crystal & symmetry & case & theory & result & observed \\
\hline
ZnRb₂GeS₄ & I4̄2m, No. 121 & - & PET-OMAD-S (machine-learned potential) & volume 24 Å³ per atom & - \\
TiPdIn & Cmcm & - & LDA & theoretical band gap 0.0 eV & - \\
Pd5Al3 & Cmmm & - & PBEsol & bulk modulus 181 GPa & - \\
V$_3$Cr$_2$ & Fmmm, No. 69 & - & r2SCAN & lattice constant c 14.58 Å; density 6.896 g/cm³; mean distance from Cr to its 8 nearest neighbours 2.505 Å & - \\
Nb$_2$PtNi & I4/mmm, No. 139 & - & PET-OMat-S (machine-learned potential) & volume 15 Å³ per atom & - \\
rhombohedral LaAlO3 & R-3c & +0.8% uniaxial strain along [0001] & rSCAN & theoretical band gap 4.3 eV & unstrained LaAlO3 (R-3c): band gap = 5.6 eV (single crystal, optical measurement) \\
MnP-type PtSi & - & - & r2SCAN & volume 15 Å³ per atom & volume = 14.95 Å³/atom (diffraction) \\
KAgO$_2$ & C2/m, No. 12 & - & PBEsol & formation energy -0.7 eV per atom & - \\